DFT results

According to r²SCAN, the (111) surface of A15 V3Si (space group Pm-3n) (ending in Si over 3 V) has an electron work function of 4.02 eV. In the lab, V3Si (A15 (beta-tungsten structure), Pm-3n) shows a work function of 4.4 eV ((001) face, previous measurement quoted).
At the r²SCAN level, the (02-21) surface of millerite (NiS) (space group R3m) (ending in Ni over 2 S) shows an electron work function of 5.36 eV.
At the r²SCAN level, the (001) face of LaPt2In7 intermetallic (space group I4/mmm, tetragonal) (terminated by LaIn over 2 In) shows an electron work function of 2.79 eV.
At the r²SCAN level, the (100) face of Ni5Pt2 intermetallic (space group C2/m, monoclinic) (terminated by Ni over Ni and Ni) shows an electron work function of 4.42 eV.
According to r²SCAN, the (100) surface of Sc2Nb (space group C2/m) (ending in Sc over ScNb) has an electron work function of 3.78 eV.
At the r²SCAN level, the (101) face of lanthanum manganese cobalt silicide (LaMnCoSi2) (space group I-4m2, tetragonal) (terminated by Si over Co) shows an electron work function of 4.62 eV.
According to r²SCAN, the (100) face of ytterbium hexaboride (space group Pm-3m, cubic) (terminated by a half layer of Yb over B) has an electron work function of 4.18 eV. Experiment gives YbB6 (Pm-3m) a work function of 3.13 eV (Richardson constant 2.5 A/cm2K2).
At the r²SCAN level, the (10-11) face of magnesium rhodium antimonide (Mg3Rh4Sb) (space group R-3m, rhombohedral) (terminated by a half layer of Mg over Rh, Mg, Rh and Sb) shows an electron work function of 3.85 eV.
At the r²SCAN level, the (10-10) face of Zr3CoNiPdAl3 (space group P-6, hexagonal) (terminated by Al over Pd) shows an electron work function of 4.51 eV.
At the r²SCAN level, the (010) face of MAB phase manganese aluminium boride (space group Cmmm, orthorhombic) (terminated by Mn over B) shows an electron work function of 3.65 eV.
At the r²SCAN level, the (301) face of TiPt8 intermetallic (space group I4/mmm, tetragonal) (terminated by TiPt8 over TiPt8) shows an electron work function of 5.41 eV.
At the r²SCAN level, the (001) face of nickel palladium silicide (NiPdSi2) (space group Pmc2_1, orthorhombic) (terminated by a half layer of Si over NiPd) shows an electron work function of 4.82 eV.
At the r²SCAN level, the (001) face of copper manganese iron sulfide (CuMnFeS4) (space group P4_122, tetragonal) (terminated by S over MnFeS2) shows an electron work function of 5.65 eV.
At the r²SCAN level, the (001) face of lanthanum aluminum germanide (La2Al2Ge3) (space group C2/m, monoclinic) (terminated by Ge over Al) shows an electron work function of 4.24 eV.
At the r²SCAN level, the (100) face of B2 HfPd (terminated by a half layer of Pd over Hf) shows an electron work function of 4.31 eV.
At the r²SCAN level, the (0001) face of YAuSn intermetallic (space group P6_3mc, hexagonal) (terminated by Y over Au) shows an electron work function of 2.24 eV.
According to r²SCAN, the (10-11) surface of InZr4N3 (space group P63/mmc) (ending in Zr over N (out of ZrN), In, Zr, Zr, Zr, N, N, ZrN, Zr, In, N and Zr) has an electron work function of 2.99 eV.
According to r²SCAN, the (101) surface of Sr2CoO4 (space group I4/mmm) (ending in CoO over O) has an electron work function of 4.94 eV.
According to r²SCAN, the (010) surface of BaZr2F11 (space group Ibam) (ending in half a plane of BaF over 2 F) has an electron work function of 8.14 eV.
At the r2SCAN+rVV10 level, the (100) face of B1 thulium monoantimonide (terminated by TmSb over TmSb) shows an electron work function of 4.18 eV.
According to r²SCAN, the (001) surface of CuScZrS4 (space group Imma) (ending in half a plane of Cu over Sc2S4) has an electron work function of 5.18 eV.
According to r²SCAN, the (10-10) face of K2Hg7 intermetallic (space group P-3m1, trigonal) (terminated by Hg over K) has an electron work function of 2.84 eV.
According to r²SCAN, the (010) face of vanadium metal (space group Pmma, orthorhombic) (terminated by V over V) has an electron work function of 5.03 eV. In the lab, V (Im-3m) shows a work function of 4.12 eV (thermionic).
According to r²SCAN, the (11-21) face of HoPdIn intermetallic (space group P-62m, hexagonal) (terminated by PdIn over Ho) has an electron work function of 4.09 eV.
According to r2SCAN+rVV10, the (001) face of Sr5Cd2Sb5F (space group Cmcm, orthorhombic) (terminated by Sb over Sr2SbF) has an electron work function of 4.31 eV.
At the r²SCAN level, the (10-10) surface of SrLaGa4 (space group P6/mmm) (ending in half a plane of SrLa over 2 Ga) shows an electron work function of 2.87 eV.
According to r²SCAN, the (10-11) face of 6H-Ba3YIr2O9 (terminated by BaO over Y) has an electron work function of 1.98 eV.
According to r²SCAN, the (10-11) face of WCo7 intermetallic (space group P-6m2, hexagonal) (terminated by 2 Co over WCo) has an electron work function of 4.47 eV.
At the r²SCAN level, the (10-14) surface of SrPdCuAl (space group R3m) (ending in half a plane of Cu over Pd) shows an electron work function of 3.59 eV.
According to r²SCAN, the (100) surface of CaPtIn2 (space group Cmcm) (ending in CaPtIn2 over CaPtIn2) has an electron work function of 3.86 eV.
At the r²SCAN level, the (211) face of β-Y5Mg24 (terminated by Mg over 2 Mg and 2 Mg) shows an electron work function of 3.57 eV.
At the r²SCAN level, the (110) face of zirconium tungsten silicide (Zr2WSi2) (space group P4/mbm, tetragonal) (terminated by Si over Zr) shows an electron work function of 4.21 eV.